First-principles data

Within HSE06, monoclinic CaPb3Ge2O8 (C2, #5) (+1% axial strain in the [010] direction) is found to have a calculated smallest direct gap of 4.081 eV, a hole mass (harmonic mean over directions) of 1.454 m_e, an energy relative to the unstrained cell of 0.431 meV/atom and a uniaxial stress, positive in tension of 0.868 GPa.

Within PBEsol, monoclinic Cs2PbCl4 (C2/m, #12) is found to have a calculated smallest direct gap of 3.380 eV.

Within GLLB-SC, monoclinic GeCl2Br2 (C2/c, #15) (external pressure of 4.5 GPa) is found to have a calculated smallest direct gap of 5.070 eV.

Within LAK, tetragonal SnZrTi2O8 (P422, #89) is found to have a calculated smallest direct gap of 1.929 eV.

triclinic C3H5N9 (P-1, #2) (external pressure of 4.5 GPa) was studied in HSE06+D3(BJ), where its calculated smallest direct gap equals 4.351 eV.

Within HSE06, tetragonal ZrSnS4 (P-4m2, #115) (-1% axial strain in the [001] direction) is found to have a calculated smallest direct gap of 1.842 eV, an energy relative to the unstrained cell of 0.402 meV/atom and a uniaxial stress, positive in tension of -0.491 GPa.

Within PBEsol, cubic Na3TeF (Pm-3m, #221) is found to have a calculated smallest direct gap of 2.462 eV.

Within HSE06+D3(BJ), monoclinic CH7P7O4 (Pc, #7) is found to have a calculated smallest direct gap of 2.399 eV.

orthorhombic SrAu2GeS2Se2 (P21212, #18) was studied in LDA, where its calculated smallest direct gap equals 1.123 eV.

NaLaZr2O6 (R3) (-2.25% uniaxial strain along [1-100]) was studied in sX-LDA, where its calculated smallest direct gap equals 5.481 eV.

rhombohedral LaSn2BiO6 (R-3, #148) was studied in optB88-vdW, where its calculated smallest direct gap equals 1.270 eV.

Within HSE06, Hg2Zn5S4Se3 (R3m) is found to have a calculated smallest direct gap of 0.863 eV.

Within HSE06+D3, hcp argon (external pressure of 4 GPa) is found to have a calculated smallest direct gap of 10.87 eV and a hole mass (harmonic mean over directions) of 1.813 m_e. Experimentally, Ar (Fm-3m) at ambient pressure has a band gap of 14.2 eV (exciton series limit in absorption and reflection).

Within HSEsol, monoclinic Al2InGa5As7Sb (Pm, #6) (under uniaxial strain of +1% in the [001] direction, other dimensions fixed) (remark: doubtful: the result may owe much to the strain of another method's geometry) is found to have a calculated smallest direct gap of 0.201 eV.

tetragonal NICl6 (P-421m, #113) was studied in HSE06+D3, where its calculated smallest direct gap equals 2.718 eV.

Within RS-DDH, monoclinic TeSe2 (C2, #5) is found to have a calculated smallest direct gap of 1.052 eV.